LaMoN3 (space group R3c) | r2SCANh | cell volume per atom: 13.1 Å3/atom
TmPdSn (space group P-62m) | PBE | cell volume per atom: 21.5 Å3/atom
Ti4ON4 (space group I4/m), NSP calculation | PBE | cell volume per atom: 10.2 Å3/atom
UOs2Be2 (space group I4/mmm) | r2SCAN | cell volume per atom: 15.1 Å3/atom
KSc2InSe4 (space group P63/mmc) | r2SCAN+rVV10 | cell volume per atom: 25.3 Å3/atom
Cs2LaBiTe4 (space group R-3m) | HSE06+D3 | cell volume per atom: 39.4 Å3/atom
Pd3Sb (space group Fm-3m) | r2SCAN | cell volume per atom: 16.3 Å3/atom
Li2EuSiO4 (space group I-42m) | r2SCAN+rVV10 | cell volume per atom: 10.9 Å3/atom
B2 LuRh | r2SCAN | cell volume per atom: 18.5 Å3/atom [experiment: volume 18.50 Å³/atom (diffraction)]
lutetium nickelate perovskite (space group P21/c) | HSE06 | cell volume per atom: 10.3 Å3/atom [experiment: volume 10.31 Å³/atom (diffraction)]
BaRhSnF (space group P4/nmm) | r2SCAN | cell volume per atom: 23.3 Å3/atom
ReB2-type tungsten diboride, NSP calculation | PBE | cell volume per atom: 9.6 Å3/atom [experiment: WB2 (P6/mmm): volume 8.03 Å³/atom (diffraction)]
Rb2NaOsO6 (space group P4mm) | r2SCAN | cell volume per atom: 16.3 Å3/atom
CoPd3 (space group Pm-3m) | PBE | cell volume per atom: 14.4 Å3/atom
Ba2ZnS3 (space group Pnma) | r2SCANh | cell volume per atom: 26.9 Å3/atom [experiment: volume 26.74 Å³/atom (diffraction)]
Zn2AuGaTe4 (space group P-42c) | r2SCAN+rVV10 | cell volume per atom: 28.9 Å3/atom
CrNi2H2 (space group C2/m) | r2SCAN | cell volume per atom: 7.8 Å3/atom
lead fluorobromide (space group P4/nmm) | optB86b-vdW | cell volume per atom: 22.2 Å3/atom [experiment: volume 22.10 Å³/atom (diffraction)]
Li4CaZnFe4O10 (space group Cm) | r2SCAN | cell volume per atom: 11.6 Å3/atom
K4ScCr2F12 (space group Fdd2) | r2SCAN+U | cell volume per atom: 15.0 Å3/atom
Ca2BN2Br (space group R-3m) | HSE06 | cell volume per atom: 18.7 Å3/atom
FeVMoO7 (space group P-1) | r2SCAN+U | cell volume per atom: 14.4 Å3/atom [experiment: volume 14.30 Å³/atom (153 K, diffraction)]
Cs2LiGdCl6 (space group Fm-3m) | PBE | cell volume per atom: 30.4 Å3/atom
Cs2PtAt6 (space group Fm-3m) | r2SCAN+rVV10 | cell volume per atom: 43.1 Å3/atom